First-principles data

Ta3Ru2W in P4/mmm, #123 was studied in PBEsol, where its electron-phonon resistivity at 300 K equals 56.6 μΩ·cm. Within r2SCAN, body-centered cubic Na is found to have an electron-phonon resistivity at 300 K of 3.0 μΩ·cm. As measured, Na (Im-3m) has a resistivity of 4.6 μΩ cm (bcc, 293 K). β-LiAl in Fd-3m (+2% uniaxial strain along [110], other dimensions held) was studied in PBEsol (remark: doubtful: the k-mesh, or the interpolation on it, may be too coarse), where its electron-phonon resistivity at 300 K equals 33.7 μΩ·cm. Experimentally, unstrained LiAl (NaTl type, Fd-3m) has a resistivity of 10 μΩ cm (approximate value). rock-salt HfC in Fm-3m was studied in PBEsol, where its electron-phonon resistivity at 300 K equals 13.5 μΩ·cm. In experiments on it, the resistivity is 37 μΩ cm (298 K). CuNiAl3 in P3m1, #156 (on the lattice of PtNiAl3) was studied in PBEsol, where its electron-phonon resistivity at 300 K equals 5.7 μΩ·cm. NbVC2 in P-6m2, #187 was studied in PBEsol, where its electron-phonon resistivity at 300 K equals 23.8 μΩ·cm. bcc Ta (at 4.5 GPa) was studied in PBEsol (remark: doubtful), where its electron-phonon resistivity at 300 K equals 11.5 μΩ·cm. Experimentally, Ta (Im-3m) at ambient pressure has a resistivity of 13.5 μΩ cm (298 K). TiP-type ZrAs in P63/mmc, #194 (+2% biaxial strain in the (0001) plane, other dimensions held) was studied in PBEsol, where its electron-phonon resistivity at 300 K equals 35.9 μΩ·cm. In the lab, unstrained ZrAs (P63/mmc) shows a resistivity of 393 μΩ cm (powder, 300 K, four-lead). Within r2SCAN, fcc Ca in Fm-3m, #225 is found to have an electron-phonon resistivity at 300 K of 5.9 μΩ·cm. Measurements on it find a resistivity of 3.43 μΩ cm (fcc, 273 K). Within r2SCAN, CaF2-type CoSi2 (at 20 GPa) is found to have an electron-phonon resistivity at 300 K of 6.8 μΩ·cm. In experiments on CoSi2 (fluorite, Fm-3m) at ambient pressure, the resistivity is 15 μΩ cm (298 K, approximate). W2Ta in I4/mmm, #139 (on the lattice of W2Mo) was studied in PBEsol, where its electron-phonon resistivity at 300 K equals 2.9 μΩ·cm. TiRu2Al in P4/mmm, #123 was studied in r2SCAN, where its electron-phonon resistivity at 300 K equals 10.5 μΩ·cm. epsilon-TaN in P-62m, #189 (at 3 GPa) was studied in r2SCAN, where its electron-phonon resistivity at 300 K equals 10.9 μΩ·cm. In the lab, TaN (ε, P-62m) at ambient pressure shows a resistivity of 128 μΩ cm. Within PBEsol, Li3In2 in R-3m, #166 (+3% shear strain between [1-100] and [0001]) is found to have an electron-phonon resistivity at 300 K of 11.5 μΩ·cm. Within PBEsol, γ-MoC in P-6m2 (-0.75% uniaxial strain along [11-20]) is found to have an electron-phonon resistivity at 300 K of 7.6 μΩ·cm. In experiments on unstrained MoC (hexagonal), the resistivity is 50 μΩ cm. Within PBEsol, AlB2-type NbB2 (-1% uniaxial strain along [11-20]) is found to have an electron-phonon resistivity at 300 K of 8.4 μΩ·cm. Experimentally, unstrained NbB2 (C32, hexagonal, P6/mmm) has a resistivity of 12 μΩ cm. AlAg in P3m1, #156 was studied in r2SCAN, where its electron-phonon resistivity at 300 K equals 8.8 μΩ·cm. alpha-Ti in P63/mmc, #194 (-3.6% biaxial strain in the (0001) plane, other dimensions held) was studied in r2SCAN, where its electron-phonon resistivity at 300 K equals 39.7 μΩ·cm. In experiments on unstrained Ti (hcp, P63/mmc), the resistivity is 43 μΩ cm (273 K). Within PBEsol, Ta2RuPt in I4/mmm, #139 is found to have an electron-phonon resistivity at 300 K of 16.5 μΩ·cm. NiSi2 in Fm-3m, #225 (at 10 GPa) was studied in PBEsol, where its electron-phonon resistivity at 300 K equals 11.4 μΩ·cm. Experiment gives NiSi2 (Fm-3m) at ambient pressure a resistivity of 50 μΩ cm (approximate). Li in Im-3m (-0.8% biaxial strain in the (001) plane) was studied in PBEsol, where its electron-phonon resistivity at 300 K equals 11.1 μΩ·cm. Measurements on unstrained Li (Im-3m) find a resistivity of 8.55 μΩ cm (273 K, conductivity). RhPtNiAl3 in P4mm, #99 was studied in PBEsol (remark: doubtful), where its electron-phonon resistivity at 300 K equals 13.5 μΩ·cm. B19 WIr in Pmma (+0.75% biaxial strain in the (001) plane) was studied in PBEsol, where its electron-phonon resistivity at 300 K equals 10.9 μΩ·cm. fluorite-type AuIn2 (+1% uniaxial strain along [001], other dimensions held) was studied in PBEsol, where its electron-phonon resistivity at 300 K equals 8.0 μΩ·cm. When unstrained AuIn2 (Fm-3m) is measured, the resistivity is 6.3 μΩ cm (273 K). Within PBEsol, fcc Ir in Fm-3m, #225 is found to have an electron-phonon resistivity at 300 K of 4.3 μΩ·cm. In the lab, it shows a resistivity of 5.3 μΩ cm (298 K, near room temperature). Within r2SCAN, rock-salt TiN in Fm-3m, #225 (+0.8% uniaxial strain along [111]) is found to have an electron-phonon resistivity at 300 K of 17.3 μΩ·cm. Measurements on unstrained TiN (Fm-3m) find a resistivity of 22 μΩ cm (298 K). Within r2SCAN, body-centered tetragonal In (+0.5% biaxial strain in the (110) plane) is found to have an electron-phonon resistivity at 300 K of 10.3 μΩ·cm. Experiment gives unstrained In (I4/mmm) a resistivity of 8.4 μΩ cm (293 K). Within PBEsol, α-Pt2Si (at 1.5 GPa) is found to have an electron-phonon resistivity at 300 K of 4.1 μΩ·cm. When Pt2Si (I4/mmm) is measured, the resistivity is 35.2 μΩ cm (film, 295 K, four-point probe). breithauptite (NiSb) in P63/mmc (-1.5% uniaxial strain along [0001]) was studied in PBEsol, where its electron-phonon resistivity at 300 K equals 9.3 μΩ·cm. Within PBEsol, RhRu in P3m1, #156 (on the lattice of RhCu) is found to have an electron-phonon resistivity at 300 K of 6.9 μΩ·cm. Ti3HfCN3 in P4mm, #99 was studied in PBEsol, where its electron-phonon resistivity at 300 K equals 26.6 μΩ·cm. Within PBEsol, C15 ZrMo2 in Fd-3m is found to have an electron-phonon resistivity at 300 K of 12.8 μΩ·cm.